[rigid-ion Morse (force field)] monoclinic ordered Ba₀.₂Sr₀.₈O (C2/m) (remark: without LO-TO splitting): highest optical phonon frequency at Γ = 446 1/cm
[LDA] cubic InCuGe (F4̄3m): atomic volume = 18.8 Å³ per atom
[r2SCAN+D4] β-tellurium trioxide: atomic volume = 11.3 Å³ per atom; vs lab value: volume 11.35 Å³/atom (diffraction)
[PBEsol] orthorhombic AgNaTe (Cmme): reciprocal of the direction-averaged inverse hole effective mass = 0.796 mₑ, polycrystalline shear modulus in the Voigt-Reuss-Hill approximation = 7.02 GPa, VRH-averaged elastic modulus E = 18.63 GPa, ν (Hill average) = 0.327, longitudinal sound velocity vl (polycrystalline) = 2.406 km/s
[MS1] wurtzite-derived zinc silicon nitride, under +5.4% shear between [001] and [100] (remark: doubtful: the cell may not be fully relaxed): strain-induced change in total energy = 9.389 meV atom⁻¹
[HSE06] orthorhombic ordered Zn₀.₂₅Cd₀.₇₅Te (Amm2): theoretical bandgap = 1.72 eV
[r²SCAN] trirutile-type Bi₂MgO₆, -0.5% isotropic strain within the (001) plane: strain-induced change in total energy = 0.452 meV atom⁻¹, mean biaxial stress (tension positive) = -1.136 GPa
[AM05] HfCoGe2Si2 (R3m): formation energy from the elements = -0.39 eV atom⁻¹
[SevenNet-l3i5 (machine-learned potential)] tetragonal ordered Ge₀.₅Sn₀.₅Se (P4/mmm) (remark: without LO-TO splitting): highest optical phonon frequency at Γ = 97 1/cm
[RS-DDH+SOC] trigonal AlIn₃P₂As₂ (P3m1), uniaxial strain ε = -3% along [11̄00]: theoretical bandgap = 0.85 eV
[PET-OMAD-S (machine-learned potential)] tetragonal SrBaNa₂Sb₂ (P4̄m2): polycrystalline shear modulus in the Voigt-Reuss-Hill approximation = 8.11 GPa, VRH-averaged elastic modulus E = 21.85 GPa, C11 = 33.32 GPa, C12 = 20.54 GPa, C13 = 17.10 GPa, C33 = 39.40 GPa
[PET-MAD-S 1.6 (machine-learned potential)] cubic SrBaCsFrF₆ (F4̄3m): Γ-point frequency of the computational cell's topmost phonon branch = 430.6 1/cm
[PET-OMAD-S (machine-learned potential)] tetragonal GePb₄C₄Sn (I4̄): formation energy from the elements = 1.19 eV atom⁻¹
[LDA] cubic GeF₄ (germanium tetrafluoride) (I4̄3m), 2 GPa (remark: without LO-TO splitting): highest optical phonon frequency at Γ = 751 1/cm
[r2SCAN+SOC] monoclinic Zn₂HgCd₃Te₆ (Cm): atomic volume = 32.9 Å³ per atom
[HSE06] trigonal TiMgTeO₆ (P312): lowest zone-centre optic mode frequency (negative when imaginary) = 95.03 1/cm
[HSE06] monoclinic AuSrO₂ (C2/m): density ρ = 8.261 g/cm³, average nearest-neighbor distance ⟨dNN⟩ = 2.157 Å, lattice parameter along the a axis = 7.086 Å, lattice constant b = 9.871 Å, unit-cell edge length c = 3.639 Å, β angle of the conventional unit cell = 90.04 deg
[HSE03] monoclinic Ga₂InNSb₂ (Cm): density of states within about 0.2 eV of the Fermi energy = 0.096 states/eV per atom
[PBEsol] Si3CGe2 (I-4m2), -2.4% uniaxial strain along [110]: atomic volume = 16.8 Å³ per atom
[PET-OMat-S (machine-learned potential)] rhombohedral RhFeF₆ (R3̄): lowest zone-centre optic mode frequency (negative when imaginary) = 131.8 1/cm
[PBEsol] orthorhombic ZnLa₃Mg₂ (Cmmm): atomic volume = 28.1 Å³ per atom
[HISS] orthorhombic RuHf₃N₄ (Cmmm) (remark: doubtful: the cell's symmetry or starting geometry may have kept it from a lower structure): density of states within about 0.2 eV of the Fermi energy = 0.313 states/eV per atom
[BEEF-vdW] tetragonal SbAsO₄ (I4₁/a): reciprocal of the direction-averaged inverse hole effective mass = 1.089 mₑ
[PBEsol] tetragonal IrLiRb₂Cl₆ (I4/m): atomic volume = 23.6 Å³ per atom